Simulation summary

Within DFT (PBEsol), Al6Cu2Ru [Cmmm, #65] is found to have a density of states within about 0.4 eV of the Fermi energy of 0.438 states/eV per atom. Within r2SCAN meta-GGA, CdGeO3 [R-3c, #167] is found to have a volume per atom of 10.4 Å^3/atom. As measured, CdGeO3 (C2/c) has a volume of 12.98 Å³/atom (diffraction). chalcopyrite MgSiAs2 [I-42d] was studied in PBE+D2, where its conduction-band effective mass equals 0.36 m0. Within r2SCAN meta-GGA, CPbSiTe [R3m, #160] (at 2 GPa) is found to have a volume per atom of 25.4 Å^3/atom. ordered Sn0.25Ge0.75O2 [Immm, #71] (uniaxially strained by +2.4% along [010], zero transverse strain) was studied in PET-OMAD-S (machine-learned potential), where its strain energy Es equals 7.297 meV per atom and its uniaxial tensile stress (negative in compression) equals 9.296 GPa. RhCoAu2 [C2/m] (on the lattice of RhCoPt2) was studied in DFT (PBE), where its net magnetic moment μ equals 0.59 μB/atom. tetragonal O3SrTi (ε_biax = -2.4% in the (001) plane) was studied in rigid-ion Morse (force field) (remark: doubtful), where its strain energy Es equals 12.05 meV per atom and its direction-averaged in-plane stress σip (positive for tension) equals -6.940 GPa. Within DFT (PBE), Cr3ReSi4 [R3, #146] is found to have a density of states within about 0.2 eV of the Fermi energy of 0.894 states/eV per atom and a spin polarization P close to the Fermi level of 14.91 %. Within DFT (PBE), ordered Mg0.5Zn0.5S0.5Se0.5 [R3m, #160] is found to have a shear modulus (VRH average) of 22.38 GPa, a Young's modulus (Voigt–Reuss–Hill average) of 59.24 GPa, an elastic stiffness coefficient c11 of 94.24 GPa, an elastic stiffness coefficient c12 of 41.43 GPa and an elastic stiffness coefficient c13 of 33.84 GPa. Within PBE+D3(BJ), AlIn5N6 [P-6m2, #187] is found to have a mass per unit volume of 6.155 g/cc, an average distance from each atom to its closest neighbor of 2.054 Å, a length of lattice vector a of 3.557 Å, a length of lattice vector c of 16.87 Å and a ⟨dNN⟩ (In site, 3-fold coordination) of 2.054 Å. HfO4Si [P-3m1, #164] was studied in HSE06@PBE, where its computed band gap equals 5.44 eV. Experimentally, HfO4Si (amorphous) has a band gap of 6.0 eV. Within PBE+D3(BJ), CaCdI4 [C2/m] is found to have a bulk modulus B0 of 16 GPa.